First-principles data

We ran ωB97M-V//ωB97X-D3(BJ) on the gas-phase dissociation i-C3F7I⁺ → CF3CICF3⁺ + F (parent molecule: heptafluoro-2-iodopropane) (remark: not checked against measurements) and found that its dissociation energy at 0 K is 3.55 eV.
We ran r²SCAN molecular dynamics on a recoiling Ge atom in Ge (space group Fd-3m) (bonded to 4 Ge, 144-atom cell at 0 K, kicked along [-0.04 -0.73 1], 35° from pointing at a bonded neighbour, on a line that passes 0.6 Å from the Ge atom 4.0 Å ahead, one trajectory after a recoil of 51.4 eV) and found that its time of maximum potential energy is 195.7 fs, its PKA displacement magnitude Δr at maximum E_pot is 5.54 Å and its minimum Ge–Ge distance reached in the cell is 1.64 Å.
We ran RPBE ΔSCF on r²SCAN+rVV10 geometries on a C atom (bonded to 3 H and C) of intact adsorbed EtOH on adsorbate-free Rh(111) (θ = 1.01 nm⁻²) and found that its EB(C 1s) (EF = 0, calibrated to one experimental line) is 284.62 eV.
When an O atom (bonded to 3 In at 2.05 to 2.34 Å) in melt-quenched amorphous InGaZnO4 (quench rate 3 K/ps) (pristine, quenched model 4) is calculated with LAK on r²SCAN geometries (remark: such values missed their lab check; a learned potential made the glass), the nuclear quadrupole coupling constant C_Q of ¹⁷O is 3.16 MHz.
When 1T-PtS2 monolayer, free-standing, with adjacent upper-face and lower-face S vacancies at minimum separation and one Cr atom is calculated with HSE06+rVV10 on r²SCAN+rVV10 geometries (remark: not checked against measurements; may not be converged; the empty opening is metastable; a trap on the path costs more to leave; the highest hop lies on one face, not in the crossing; leaving the opening costs more), the energy barrier for passing through the monolayer from the landing site is 0.40 eV.
When the gas-phase dissociative ionization e⁻ + InMe2(hfac) → InMe(hfac)⁺ + CH3 + 2 e⁻ (hfac: hexafluoroacetylacetonato) is calculated with PBE0-D3(BJ)//ωB97X-D3(BJ) (remark: not checked against measurements), the thermodynamic threshold energy at 0 K is 9.39 eV.
We ran DFT-HSE06 on an O atom (bonded to 3 Al at 1.84 to 2.14 Å and 1 In at 2.32 Å; 1.1 Å into the amorphous Al2O3 from the interface) in a stack of amorphous Al2O3 on bixbyite In2O3(001) (remark: one small model of the interface) and found that its IAO atomic charge of oxygen in the electronic ground state is -0.85 e.
When the Al adatom on Al/Cu-terminated θ-CuAl2(101) (top atoms rearranged into the most stable geometry found in the bulk-terminated surface cell) is calculated with r²SCAN + transition-state theory with r²SCAN vibrations (remark: this method missed its lab check on pure metals' adatoms; this form of the face wouldn't be stable in equilibrium; the path runs obliquely to this direction), the log10 of the defect diffusion coefficient in cm²/s at 300 °C perpendicular to [-1-11] is -6.7, the lg(δD) for surface mass transport, δD in cm³/s, T = 100 °C, across [-1-11], stoichiometric crystal is -25.9, the lg(δD) for surface mass transport, δD in cm³/s, T = 300 °C, across [-1-11], stoichiometric crystal is -19.7 and the lg(δD) for surface mass transport, δD in cm³/s, T = 400 °C, across [-1-11], stoichiometric crystal is -18.0.
We ran RPBE//rev-vdW-DF2 on an adlayer of atomic Br on Al-terminated γ-TiAl(110) (1.37 nm² cell) (remark: not checked against measurements; the surface itself rearranges; at best metastable in rev-vdW-DF2; may be far too high, as forms that rebuild the surface were set aside) and found that its mean energy of formation per adsorbate from Br2(g) at 9.5 per nm² is -1.36 eV.
When an O atom (bonded to C, and to Si of the surface) of intact adsorbed HCOOH on dried amorphous SiO2 substrate with exposed, strained silicon sites and 1.4 × 10¹⁴ free OH groups per cm² (θ = 0.69 nm⁻²) is calculated with r²SCAN ΔSCF on r²SCAN+rVV10 geometries (remark: its lab check passed, but had no case like this; one small patch, and a learned potential made the glass; the surface is metastable, as it has a lower form; at best metastable, as a reacted form is lower), the O 1s initial-state shift vs. the substrate line is 2.72 eV.
We ran RPBE at r²SCAN's lattice on interstitial Si in 4H-SiC (space group P63mc) (4H polytype, charge +4, C3v symmetry, atom: the defect's Si, with 4 C and 6 Si as neighbours) and found that its Einstein frequency along the stiffest axis (all other atoms fixed) is 555 cm⁻¹.
We ran RPBE ΔSCF on r²SCAN+rVV10 geometries on a C atom (in C6H16N, which has no bond to the surface; bonded to 2 H, N and C; one of 3 alike) of reacted NEt3 (turned into C6H16N (with H from the slab, with no bond to the surface)) on fully oxygen-covered TiN(111), with the O adatoms extending the N sublattice and a third of them carrying H (θ = 1.08 nm⁻²) (remark: its lab check passed, but had no case like this; an idealized termination; other products may be lower; the hole is probably overscreened in this small cell; a charge-transfer final state, so the main line may lie higher) and found that its EB(C 1s) (EF = 0, calibrated to one experimental line) is 287.71 eV.
We ran r²SCAN+rVV10 on an unsupported (100) nanosheet comprising 7 cationic layers of m-Hf0.5Zr0.5O2 (P21/c) (alternating Hf/Zr atomic layers, clean surfaces) (remark: not checked against measurements) and found that its layer-resolved ECoN, cation layer 7 from the higher-E_vac surface is 4.7.
We ran LAK + Boltzmann transport on CsCl-type RuAl(110) with an ordered adlayer of one O atom per primitive surface cell (primitive surface unit cell) (remark: the same calculation in r2SCAN missed its lab check on pure metals; the layer's order was imposed; the layer has no moiré or disorder to scatter from) and found that its diffuse scattering fraction 1 - p (0 for specular scattering) is 0.428, its dρ/d(1/t) per surface in the thick-film limit, averaged over transport directions is 4.69 μΩ cm nm, its excess resistivity × film thickness per surface, thick-film limit, for current flow along [001] is 0.42 μΩ cm nm and its excess resistivity × film thickness per surface, thick-film limit, for current flow along [1-10] is 9.04 μΩ cm nm.
We ran harmonic transition-state theory on optB88-vdW//rev-vdW-DF2 on the reaction CH3C(C)NCHC* + O* → CH2C(C)NCHC* + OH* on Ni(111) (remark: the same calculation in rev-vdW-DF2 missed its lab check on barriers) and found that its log10 of the forward rate constant in site⁻¹ s⁻¹ at 200 °C and unit coverages is -0.1, its log10 of the forward rate constant in site⁻¹ s⁻¹ at 300 °C and unit coverages is 2.0, its log10 of the forward rate constant in site⁻¹ s⁻¹ at 400 °C and unit coverages is 3.5 and its log10 of the site-normalized backward rate constant in s⁻¹ at unit coverages, 300 °C is 10.2.
When the Li + Na system (two neutral atoms in free space) (lowest-energy state found, with respect to the isolated atoms) is calculated with scalar-relativistic MP2 (remark: not checked against measurements), the interaction energy at a separation of 0.6 Å is 79.02 eV, the interaction energy at a separation of 0.7 Å is 47.66 eV, the interaction energy at a separation of 0.8 Å is 29.21 eV, the interaction energy at a separation of 0.9 Å is 18.39 eV, the interaction energy at a separation of 1 Å is 11.99 eV and the interaction energy at a separation of 1.1 Å is 8.145 eV.
When a Sc substitutional on Ga paired with a Ga vacancy in wurtzite GaN (total magnetic moment 3 μB for q = 0 and 2 μB for q = -1) is calculated with DFT-HSE06 (remark: the spin is unsure; other motions may carry the capture; the carrier moves to other atoms on the way, and a lower barrier may exist; such barriers missed their lab check, and real ones can be far lower), the Marcus electron-capture barrier, q = 0 is 0.88 eV.
When a (11-20) slab of hexagonal Be (space group P6_3/mmc) (15.8 Å slab cut with a step profile, in-plane cell lengths 3.57 and 7.84 Å, Be lying 0.93 Å inward of the outermost atom) is calculated with DFT-r2SCAN, the d_min(Be-Be) is 2.147 Å.
When an inhibitor layer of CF3C2H4SH (bound by CF3C2H4SH + NH2* → C3H4SF3* + NH3) on amorphous Si3N4, surface groups: 4.3 NH2/nm² + 4.3 NH/nm² (1.16 nm² supercell, coverage of 0.9 molecules/nm²) is calculated with r²SCAN+rVV10 (remark: one patch of a glass that a learned potential made; the slab has a lower form; this layer may not form), the slab highest occupied molecular orbital (HOMO) energy, E − E_vac is -5.07 eV and the LUMO energy of the slab relative to the vacuum level is -1.11 eV.
We ran r²SCAN+rVV10 on the reaction InCl3(g) → InCl2* + Cl* (dissociative adsorption) at two bonded surface atoms (bare Si and bare Si) on otherwise H-passivated Si(110) surface (1.25 nm² surface cell) and found that its ΔE_ZPE of the product state, referenced to the separated reactants is 0.05 eV.
We ran DFT-PBEsol on hexagonal LiIr (space group P-6m2) and found that its a is 2.637 Å and its c-axis lattice parameter is 4.363 Å. Experiment gives it a = 2.649, c = 4.397 Å (diffraction).
When MoBr3 adsorbed on Si-terminated Mo3Si(110) is calculated with optB88-vdW//rev-vdW-DF2 (remark: the same calculation in rev-vdW-DF2 missed its lab check on binding energies), the harmonic free energy of adsorption at 10 Pa and 200 °C is -3.01 eV, the harmonic free energy of adsorption at 10 Pa and 300 °C is -2.72 eV and the harmonic free energy of adsorption at 10 Pa and 400 °C is -2.43 eV.
We ran DFT-r2SCAN on S substituting for Ni at the coincidence interface of Pnma NiSi(010) with Ta-terminated WC-type TaN(0001) (one solute atom per 1.42 nm², matched at 5:19 surface cells, rotated by 7.4°, TaN strained by 3.5% and -3%) (remark: not checked against measurements; an idealized interface, with no sites tried inside the TaN; the host has moments that may be an artifact; the conductor would break within itself first) and found that its fracture-surface segregation energy of a substitutional solute relative to bulk NiSi, solute on the NiSi side (negative if bound) is -5.17 eV.
We ran r²SCAN ΔSCF on r²SCAN+rVV10 geometries on an N atom (bonded to 3 C, and to Cu of the surface) of intact adsorbed NMe3 on adsorbate-free Cu(111) (θ = 1.14 nm⁻²) (remark: its lab check passed, but had no case like this) and found that its EB(N 1s) (EF = 0, calibrated to one experimental line) is 399.95 eV.
We ran HSE06//r²SCAN+rVV10 on the removal of one surface atom as TiF4(g) on initially bare rutile TiO2(110), after adsorbing 3.5 HF per nm² (1.15 nm² cell) (remark: not checked against measurements; a rebuilt layer, which a real surface needn't reach; an upper bound; sensitive to the slab's thickness) and found that its ΔE_rem (minimum over sites found, any ligands supplied by the surface) is 3.95 eV.
When an N atom (bonded to 1 H at 1.00 Å and 3 Ga at 1.95 to 1.96 Å; bonded to the added H; 1.2 Å into the GaN from the interface at the N face (000-1) of GaN) at interstitial H (charge +1; 0.2 Å into the GaN from the interface at the N face (000-1) of GaN) in a stack of Al0.25Ga0.75N/GaN(0001) with the Al0.25Ga0.75N coherently strained to the substrate is calculated with r²SCAN ΔSCF on HSE06 geometries (remark: atoms' shifts narrowly missed their lab check; one small model of the interface; the alloy is an ordered stand-in), the N 1s core-level shift relative to the same atom in the defect-free structure is 1.26 eV.
When the gas-phase dissociative ionization e⁻ + Mo(NtBu)F2 → MoF2 + NtBu⁺ (rearranged) + 2 e⁻ is calculated with B2GP-PLYP-D3(BJ)//ωB97X-D3(BJ) (remark: not checked against measurements), the thermodynamic threshold energy at 0 K is 11.18 eV.
When an O atom (bonded to 1 In, 1 Ga and 2 Zn; 3.79 Å from the defect) at interstitial H (charge -1; as H on metal; nearest metals Ga at 1.7 Å, Zn at 1.8 Å, Ga at 2.2 Å, Ga at 2.6 Å and In at 3.5 Å) in amorphous In-Ga-Zn oxide (In:Ga:Zn = 1:3:6) is calculated with LAK on r²SCAN geometries (remark: such values missed their lab check; a learned potential made the glass; usually not the lowest form at this charge), the nuclear quadrupole coupling constant C_Q of ¹⁷O is 1.69 MHz.
We ran ωB97X-D3(BJ) on the reactant complex of the gas-phase reaction MoOF4 + SiH3OH → MoO(OSiH3)F3 + HF (singlet; second reactant: a molecular model of a lone silanol, in its smallest model; surface modeled: silica) and found that its length of the Mo–F bond that is cleaved in the reaction is 1.85 Å, its Mayer bond order of the Mo–F bond broken in the reaction is 0.89, its length of the H–O bond that is cleaved in the reaction is 0.96 Å, its Mayer bond order of the H–O bond broken in the reaction is 0.93, its d(Mo–O) for the bond formed by the reaction is 2.37 Å and its Mayer bond order (MBO) of the Mo–O bond created during the reaction is 0.24.
When CHNH* → HCN* + H* on Ni/Si-terminated NiSi(111) is calculated with harmonic transition-state theory on RPBE//rev-vdW-DF2, the lg(k_fwd/s⁻¹) at 200 °C is 2.1, the lg(k_fwd/s⁻¹) at 300 °C is 4.2, the lg(k_fwd/s⁻¹) at 400 °C is 5.6 and the log10 of the site-normalized backward rate constant in s⁻¹ at unit coverages, 300 °C is 1.1.
When an O atom (neighbours Ga at 1.82 Å (which has 3 O), Ga at 1.88 Å (4 O), Zn at 2.03 Å (3 O); 2.59 Å from the defect) at an O vacancy (charge +1; the missing O was bonded to 2 Ga and 2 Zn; nearest metals Ga at 1.9 Å, Zn at 1.9 Å, Zn at 2.5 Å, Zn at 3.0 Å and Ga at 3.1 Å) in Ga-Zn-O in the amorphous phase (Ga:Zn at. ratio 1:1) is calculated with HSE06 on r²SCAN geometries (remark: a learned potential made the glass; this form is never the stable one in HSE06), the integrated s spin density within the atom's PAW sphere is 0.011 electrons and the p-orbital spin population in the atom's PAW sphere is 0.075 electrons.
We ran r²SCAN on r²SCAN+rVV10 geometries on a Hf atom (bonded to 4 Cl, and to 2 As and Ga of the surface) of intact adsorbed HfCl4 on GaAs(110) (clean surface) (θ = 0.74 nm⁻²) (remark: less sure, as electrons probably drifted into a level that the hole pulls down) and found that its QTAIM charge of Hf in the presence of the core hole, including the hole's charge is 2.17 e and its Bader electrons gained by the adsorbate upon core-hole creation (overestimates the charge transfer) is 0.53.